Calculated properties

Formula  Symmetry  Case  Method  Remark  Result  measured
InSe  R3m  +0.75% biaxial strain in the (0001) plane  SCAN  -  calculated E<sub>g</sub> (direct) 0.451 eV  unstrained InSe (rhombohedral, R3m): smallest direct gap 1.35 eV
ScTaO<sub>4</sub>  Cmmm  -  WC  -  volume 11.8 Å³ per atom  -
Ti<sub>3</sub>VC<sub>2</sub>N<sub>2</sub>  R-3m  -  r2SCAN meta-GGA  -  near-Fermi-level density of states (DOS, window half-width ≈ 0.2 eV) 0.402 states/eV per atom  -
Re<sub>3</sub>Mn<sub>3</sub>In<sub>2</sub>C<sub>2</sub>  Pmmm  -  WC  not the ground state  near-Fermi-level density of states (DOS, window half-width ≈ 0.2 eV) 0.831 states/eV per atom; spin polarization near E<sub>F</sub> -0.23 %; largest local spin magnetic moment μ<sub>spin</sub> 2.521 Bohr magnetons  -
PbAl<sub>2</sub>SnO<sub>6</sub>  P4/mmm  -  DFT (PBEsol)  -  volume 10.4 Å³ per atom  -
Ta<sub>2</sub>Nb<sub>2</sub>Si<sub>3</sub>Ge  Pm  +1.5% biaxial strain in the (001) plane  DFT (PBEsol)  -  near-Fermi-level density of states (DOS, window half-width ≈ 0.2 eV) 0.453 states/eV per atom; strain energy 3.820 meV/atom; direction-averaged in-plane stress σ<sub>ip</sub> (positive for tension) 2.277 GPa  -
Hf<sub>2</sub>CO  R-3m  -  DFT (PBE)  -  lattice constant a 3.260 Å; cell parameter along the c axis 16.11 Å; mass density 12.93 g cm⁻³; mean nearest-neighbour (NN) spacing 2.278 Å  -
ZrV3C4  R-3m  -  r2SCAN meta-GGA  -  near-Fermi-level density of states (DOS, window half-width ≈ 0.2 eV) 0.484 states/eV per atom  -
BaCaTi2O6  P4mm  -1.5% biaxial strain in the (001) plane  GW (G₀W₀@PBE)  -  calculated E<sub>gap</sub> 3.39 eV  -
MnP-type NiGe  -  -  DFT (PBEsol)  -  lattice constant a 5.323 Å; b-axis lattice constant 3.437 Å; cell parameter along the c axis 5.737 Å; mass density 8.311 g cm⁻³; mean nearest-neighbour (NN) spacing 2.324 Å; shortest Ge nearest-neighbour distance 2.324 Å  a = 5.4, b = 3.45, c = 5.85 Å (powder, X-ray diffraction, on the paper's own axes)
Cr3Si-type Nb<sub>3</sub>Pt  -  +2% biaxial strain in the (001) plane  DFT (PBEsol)  -  volume 17.3 Å³ per atom  unstrained Nb3Pt (Pm-3n): volume 17.16 Å³/atom (diffraction)
BaSrIrO<sub>4</sub>  I4mm  -  DFT-LDA  -  near-Fermi-level density of states (DOS, window half-width ≈ 0.2 eV) 0.524 states/eV per atom  -
Ta<sub>3</sub>VO<sub>10</sub>  Pm  -1% uniaxial strain along [010]  PET-OMat-S (machine-learned potential)  -  volume 13.7 Å³ per atom  -
Li2MnF6  P-31c  -  DFT (PBE)  -  largest local spin magnetic moment μ<sub>spin</sub> 2.719 Bohr magnetons  -
Ge3C  P-6m2  -  GFN1-xTB (tight binding)  -  volume 18.9 Å³ per atom  -
ordered W<sub>0.2</sub>Mo<sub>0.8</sub>  Fmmm  -1% biaxial strain in the (001) plane  DFT (PBE)  -  volume 15.7 Å³ per atom  -
Cs<sub>2</sub>GeF<sub>6</sub>  Fm-3m  on the lattice of Cs2SiF6  DFT-LDA  -  calculated E<sub>gap</sub> 6.43 eV  -
Pb<sub>6</sub>HgZnSe<sub>8</sub>  P2/m  -1.2% biaxial strain in the (001) plane  DFT (PBE)  -  hole eff. mass (directional harmonic avg.) 0.424 m₀; strain energy 1.247 meV/atom; direction-averaged in-plane stress σ<sub>ip</sub> (positive for tension) -0.542 GPa  -
Co3Pd  Imm2  spins ferromagnetic  DFT (PBE)  -  lattice constant a 2.611 Å; b-axis lattice constant 8.324 Å; cell parameter along the c axis 4.464 Å; mass density 9.694 g cm⁻³; mean nearest-neighbour (NN) spacing 2.519 Å  -
Ba<sub>2</sub>SbNbS<sub>6</sub>  P-3m1  -  HSE06 hybrid DFT  doubtful: the step to a band edge, which was taken from another method's bands, may not hold here  calculated E<sub>gap</sub> 0.46 eV  -
Ga<sub>2</sub>AlPAs<sub>2</sub>  C2  +2.25% biaxial strain in the (001) plane  DFT (PBEsol)  -  electron effective mass 0.07 m₀  -
ordered WS<sub>1.5</sub>Se<sub>0.5</sub>  Cm  +2% biaxial strain in the (100) plane  GFN1-xTB (tight binding)  -  strain energy 9.640 meV/atom; direction-averaged in-plane stress σ<sub>ip</sub> (positive for tension) 4.306 GPa  -
GaAlO3  R3c  at 5 GPa  rev-vdW-DF2  -  electron effective mass 0.33 m₀  -
IrPdNi2Si4  Pm  -  DFT-LDA  -  volume 12.9 Å³ per atom  -
Zn<sub>2</sub>SnSiO<sub>6</sub>  R3  -  DFT (PBE)  -  volume 10.2 Å³ per atom  -
Cs<sub>4</sub>CdNi<sub>3</sub>F<sub>12</sub>  R-3m  -  DFT (PBEsol)  -  formation enthalpy -2.21 eV per atom  -
W4SeTe7  P3m1  -  DFT (PBE)  doubtful: it includes the strain energy of another functional's geometry  formation enthalpy -0.05 eV per atom  -
NiO  R-3m  -  DFT (PBEsol)  -  calculated E<sub>gap</sub> 0.70 eV  band gap 4.0 eV (powder, O K-edge x-ray emission and absorption)
Sc<sub>5</sub>GaN<sub>6</sub>  C2/m  -  DFT (PBEsol)  doubtful  static dielectric constant 56.4  -
tetragonal ZrO<sub>2</sub>  -  -  DFT (PBE)  -  formation enthalpy -3.42 eV per atom  ZrO2 (monoclinic, P21/c): formation enthalpy -1100.6 kJ/mol (298 K)
cubic ZnS  -  -  GW (G₀W₀@PBE)  -  calculated E<sub>g</sub> (direct) 3.110 eV  band gap 3.7 eV (zincblende, 300 K)
Pb<sub>2</sub>InNbO<sub>6</sub>  Amm2  -  DFT-LDA  -  electron effective mass 0.77 m₀  -